| crystal | symmetry | functional | result | experiment |
|---|---|---|---|---|
| indium(III) chloride (InCl<sub>3</sub>) | C2/m | r²SCAN+rVV10 | a 6.413 Å; lattice constant b 11.092 Å; lattice constant c 6.277 Å; beta 109.52 degrees | a = 6.415, b = 11.09, c = 6.292 Å (229.99 K, X-ray diffraction, on the paper's own axes) |
| farringtonite tribasic magnesium phosphate | P2<sub>1</sub>/c | RPBE | a 5.160 Å; lattice constant b 8.473 Å; lattice constant c 9.062 Å; beta 119.96 degrees | a = 5.075, b = 8.236, c = 8.831 Å (powder XRD, on the paper's own axes) |
| MoI2 | Cmce | revPBE+D3 | a 15.243 Å; lattice constant b 12.457 Å; lattice constant c 12.446 Å | a = 15.803, b = 12.562, c = 12.562 Å (diffraction, on the paper's own axes) |
| FeGe2 | I4/mcm | BLYP | formation enthalpy 0.16 eV/atom | - |
| orthorhombic gadolinium orthoferrite | - | revPBE | formation enthalpy -2.24 eV/atom | formation enthalpy -1360 kJ/mol (298.15 K, solid-state electrochemical cells and DSC) |
| indium (In) | I4/mmm | RPBE | longitudinal acoustic velocity (v<sub>L</sub>) 2.34 km s⁻¹; transverse sound velocity v<sub>t</sub> 0.785 km s⁻¹; Debye temp. 85.6 K | longitudinal speed of sound 2.5 km/s, transverse speed of sound 710 m/s (A6 (tetragonal)), Debye temperature 108 K |
| GdPd<sub>3</sub> | Pm-3m | hybrid DFT (HSE06) | a 4.121 Å | a = 4.085 Å (304 K, X-ray diffraction) |
| zircon gadolinium vanadate | - | BEEF-vdW | a 7.312 Å; lattice constant c 6.413 Å | a = 7.199, c = 6.335 Å (powder) |
| YAB (YAl3(BO3)4) | R32 | revTPSS | longitudinal acoustic velocity (v<sub>L</sub>) 9.07 km s⁻¹; transverse sound velocity v<sub>t</sub> 4.74 km s⁻¹; Debye temp. 746 K | Debye temperature 820 K (calorimetric, approximate, from specific heat at 1.5-25 K) |
| strontium peroxide (SrO<sub>2</sub>) | I4/mmm | rev-vdW-DF2 | a 3.538 Å; lattice constant c 6.695 Å | a = 3.567, c = 6.616 Å (tetragonal CaC2 type) |
| BaTm<sub>2</sub>ZnO<sub>5</sub> | Pnma | BLYP | ε<sub>∞</sub> 4.37 | - |
| powellite (calcium molybdate) | - | r²SCAN+rVV10 | static dielectric constant κ 10.8 | static permittivity 10.79 (scheelite, tetragonal, ceramic, microwave dielectric measurement) |